Computed values

CuCr2Se4 (Fd-3m); DFT (r2SCAN); D(E) averaged from about 0.4 eV below to about 0.4 eV above E$_{F}$ 0.290 states/eV per atom; spin polarization near the Fermi level 51.77 %; highest spin moment of any atom 2.733 μB [experiment: ordered moment 2.64 μB (for Cr, by polarised neutron diffraction, on a single crystal)]
Hf$_{2}$NP (R$\bar{3}$m), C-for-N substitution, 25% C doping; LDA (VWN); D(E) averaged from about 0.4 eV below to about 0.4 eV above E$_{F}$ 0.266 states/eV per atom